First-principles data

When a (100) slab of V<sub>3</sub>W<sub>2</sub>Mo<sub>3</sub> (Immm, #71) (d<sub>slab</sub> = 4.6 Å) is calculated with HSE, the WF is 4.12 eV.
We ran HISS on the (100) surface of Ti8AlSb2 (C2/m) (13.3 Å film) and found that its WF is 3.96 eV.
We ran GGA-PBEsol on the (010) surface of RuSb (Pnma) (7.6 Å film) and found that its WF is 4.59 eV.
We ran r²SCAN on the (11-20) surface of Hf3C2 (R-3m) (6.5 Å film) and found that its WF is 3.24 eV.
When the (010) surface of eta-AuSn4 (Ccce) (17.6 Å film) is calculated with r²SCAN, the WF is 4.14 eV.
When the (10-10) surface of SrAu2AgZn2 (P-3m1) (7.7 Å film) is calculated with DFT-LDA, the WF is 4.61 eV.
When a (001) film of LaRhAl2 (about 11 Å thick (on the ordered crystal's own axes)) is calculated with HSE, the WF is 3.91 eV.
When the (101) surface of Zr3RuFe2 (P4/mmm) (6.0 Å film) is calculated with r²SCAN (remark: doubtful), the WF is 3.63 eV.
When a (001) slab of VAu<sub>8</sub> (I4/mmm, #139) (d<sub>slab</sub> = 4.0 Å) is calculated with HSE (remark: not the ground state), the WF is 4.96 eV.
We ran HSE on a (110) slab of Mg<sub>5</sub>HfAg<sub>4</sub> (P4/mmm, #123) (d<sub>slab</sub> = 6.7 Å) and found that its WF is 3.80 eV.
When a (100) slab of In<sub>2</sub>BSb<sub>3</sub> (I-4m2, #119) (d<sub>slab</sub> = 8.5 Å) is calculated with GAM, the WF is 4.10 eV.
We ran SOGGA on a (100) slab of YRuSb<sub>2</sub> (P4/nmm, #129) (d<sub>slab</sub> = 13.0 Å) and found that its WF is 3.97 eV.
We ran BEEF-vdW on a (10-10) slab of Ca<sub>6</sub>Pd<sub>2</sub>Ge (P-62m, #189) (d<sub>slab</sub> = 13.4 Å) and found that its WF is 2.95 eV.
We ran r²SCAN+rVV10 on a (100) slab of PtPd<sub>3</sub>Ni<sub>4</sub> (I4/mmm, #139) (d<sub>slab</sub> = 5.7 Å) and found that its WF is 4.81 eV.
We ran GGA-PBEsol on a (110) slab of Nb<sub>2</sub>MoCo (Fm-3m, #225) (d<sub>slab</sub> = 4.4 Å) and found that its WF is 4.37 eV.
We ran r²SCAN+SOC on a (010) slab of Sc<sub>3</sub>SiSe<sub>2</sub> (C2/c, #15) (d<sub>slab</sub> = 11.4 Å) and found that its WF is 3.75 eV.
When a (100) slab of La<sub>2</sub>Ni<sub>2</sub>In (P4/mbm, #127) (d<sub>slab</sub> = 7.5 Å) is calculated with WC, the WF is 2.00 eV.
We ran optB88-vdW on a two-dimensional crystal of Ge<sub>2</sub>BiSb<sub>3</sub>Te<sub>8</sub> (Pm, #6) (2 monolayers) (remark: doubtful) and found that its WF is 5.28 eV.
Measurements on the (111) surface of Pd (Fm-3m) find a work function of 5.44 eV ((111) face). When a (111) slab of Pd (Fm-3m, #225) (d<sub>slab</sub> = 17.9 Å) is calculated with optB88-vdW, the WF is 5.36 eV.
We ran GGA-PBEsol on a (11-20) slab of SrRhAs (P6<sub>3</sub>/mmc, #194) (d<sub>slab</sub> = 4.2 Å) and found that its WF is 3.42 eV.
When a (11-20) slab of VWTaC<sub>3</sub> (P3m1, #156) (d<sub>slab</sub> = 6.1 Å) is calculated with GGA-PBEsol, the WF is 4.47 eV.
We ran HSE03 on the (11-20) surface of CoAuAgSn2 (P3m1) (4.3 Å film) (remark: doubtful: the cells may differ in a second way, such as a distortion that only some of them made, so their differences needn't come from the stated change) and found that its WF is 4.06 eV.
When the (11-20) surface of RbPdF6 (R-3m) (7.7 Å film) is calculated with HSE, the WF is 9.98 eV.
When the (110) surface of Ir2CoZn (P4mm) (5.7 Å film) is calculated with BEEF-vdW, the WF is 5.21 eV.
We ran HSE on the (100) surface of Ni2CuAl (I4/mmm) (5.6 Å film) (remark: doubtful) and found that its WF is 4.49 eV.
We ran BEEF-vdW on a (111) slab of L12 VPd<sub>3</sub> (d<sub>slab</sub> = 11.1 Å) and found that its WF is 5.00 eV.
We ran GGA-PBEsol on a (11-20) slab of Sc<sub>4</sub>Cu<sub>2</sub>ZnAl (R-3m, #166) (d<sub>slab</sub> = 4.6 Å) and found that its WF is 3.70 eV.
When the (001) surface of MgAg8In2 (C2/m) (12.6 Å film) is calculated with GGA-PBEsol, the WF is 4.21 eV.
When a (100) slab of LaPtGa<sub>2</sub>Al (Imm2, #44) (d<sub>slab</sub> = 17.0 Å) is calculated with BEEF-vdW, the WF is 4.19 eV.
When the (11-20) surface of Sc4Zn3Al (R-3m) (7.0 Å film) is calculated with GGA-PBEsol, the WF is 3.99 eV.
We ran r²SCAN on a (110) slab of Zr<sub>2</sub>TaFe (P4mm, #99) (d<sub>slab</sub> = 4.4 Å) and found that its WF is 4.06 eV.
When the (100) surface of SrTiNiAs2 (I-4m2) (7.9 Å film) is calculated with r²SCAN, the WF is 3.34 eV.